First-principles data

1. Na₄H₄Cl₅F₃ (Cm): HSE06 calculated bandgap 6.29 eV
2. YCuSe₂ (P3m1), (112̄0) surface, d_slab = 8.1 Å: HSE06 calculated bandgap 2.53 eV
3. Mg4La2PtPd (Amm2): HSE06 calculated bandgap 0.00 eV
4. Ti₃MoC₄ (R3̄m), (112̄0) surface, d_slab = 4.6 Å: HSEsol calculated bandgap 0.00 eV
5. Ca₄Mg (I4/m), (110) surface, d_slab = 13.6 Å: r²SCAN calculated bandgap 0.00 eV
6. Ag2GeS3 (Cc), (010) surface, 6.0 Å film: HSEsol calculated bandgap 1.98 eV; vs experimental value: Ag2GeS3 (Cmc21): optical gap = 2.04 eV (extrapolated as for an indirect gap, at an unstated temperature, by diffuse reflectance, on a polycrystalline sample)
7. Li₂CaBr₄ (C2/m), (110) surface, d_slab = 8.1 Å: LAK calculated bandgap 4.96 eV
8. MgRuIrSn (F4̄3m), (110) surface, d_slab = 6.7 Å: GGA-PBEsol calculated bandgap 0.00 eV